First-principles data

[r2SCAN meta-GGA] Ir₃Zn₄ [R3̄m]: V/N = 15 Å3/atom
[PET-MAD-S 1.6 (machine-learned potential)] VNbWRu₃ [P4mm]: V/N = 15 Å3/atom
[r²SCAN+D3(BJ)] C₁₄H₁₄Cl₂N₂O₄Pt [C2/c]: V/N = 11 Å3/atom [lab value: volume 10.99 Å³/atom (150 K, diffraction)]
[SCAN+rVV10] ZrNbIr₁₀ [C2/m]: V/N = 14 Å3/atom
[r2SCAN meta-GGA] Zn7S2Se2Te3 [R3m]: V/N = 24 Å3/atom
[HSE06 hybrid DFT] Cs₂Hg₂Br₂I₃Cl [Pm], uniaxial [001] strain of -1.6% (remark: doubtful: it relaxed to a cell whose proportions differ from the given one's by over 8%): V/N = 48 Å3/atom
[DFT (PBEsol)] TiTa₂Mo₅ [I4/mmm], uniaxial [110] strain of +1.6%: V/N = 16 Å3/atom
[r2SCAN meta-GGA] MgGa₂SnN₄ [Amm2]: V/N = 13 Å3/atom
[CHGNet 0.3.0 (machine-learned potential)] Mg₅PdIn₂ [I4/mmm], +1% biaxial strain parallel to (001): V/N = 21 Å3/atom
[PET-OMAD-S (machine-learned potential)] Ta2Nb2CN [P3m1]: V/N = 13 Å3/atom
[SevenNet-l3i5 (machine-learned potential)] Ba₃Pb₅O₈ [I4mm]: V/N = 22 Å3/atom
[r2SCAN meta-GGA] Sc₃N [R3̄c], -1% biaxial strain parallel to (101̄0): V/N = 18 Å3/atom
[r²SCAN+D3(BJ)] Hf5S6Te4 [P3m1]: V/N = 25 Å3/atom
[HSE06 hybrid DFT] CdMoF6 [R-3], -1.6% biaxial strain in the (0001) plane (remark: doubtful: it relaxed to a cell whose proportions differ from the given one's by over 8%): V/N = 16 Å3/atom
[DFT (PBEsol)] BaSrFeSbO₆ [F4̄3m]: V/N = 13 Å3/atom
[rev-vdW-DF2] W₂SSe₃ [C2/m]: V/N = 20 Å3/atom
[SevenNet-l3i5 (machine-learned potential)] Ca2ScO3F [P4/nmm]: V/N = 14 Å3/atom
[DFT (PBEsol)] Ti₃Si [Cmcm]: V/N = 15 Å3/atom
[DFT (PBEsol)] IrNi4CuAl4 [Cm]: V/N = 12 Å3/atom
[r2SCAN meta-GGA] Ti₄AuAsC₂ [P6̄m2]: V/N = 14 Å3/atom
[optB88-vdW] Pd₂CuSn [P4/mmm]: V/N = 16 Å3/atom
[DFT (PBEsol)] AlTi4W5 [P4/mmm]: V/N = 15 Å3/atom
[PET-OMat-S (machine-learned potential)] Co₂TaSi₂ [I4/mmm]: V/N = 13 Å3/atom
[HSE06 hybrid DFT] LiHfIrSi [F4̄3m]: V/N = 14 Å3/atom